Simulation summary

Ti4CuAl3 in P3m1, no. 156; SevenNet-l3i5 (machine-learned potential); volume: 16.3 Å³ per atom
CH4 in C2/c, no. 15, under 4 GPa pressure; HSE06+D3; volume: 6.4 Å³ per atom
titanite-type CaSi2O5 in C2/c, no. 15; rigid-ion Morse (force field); volume: 10.5 Å³ per atom; vs measured: volume = 10.00 Å³/atom (diffraction)
NbAg4 in I4/m, no. 87, -3% isotropic strain within the (001) plane; BEEF-vdW; volume: 17.8 Å³ per atom
RbNaZnS2 in C2/c; PBEsol+D3(BJ); volume: 23.9 Å³ per atom
MoP2 in Cmc2_1, no. 36; HSE06; volume: 14.4 Å³ per atom
Ba2AuO2Br in R-3m, no. 166; BEEF-vdW; volume: 28.3 Å³ per atom
NbS in Cm, no. 8; r2SCAN; volume: 16.7 Å³ per atom; vs measured: NbS (P-6m2): volume = 15.55 Å³/atom (diffraction)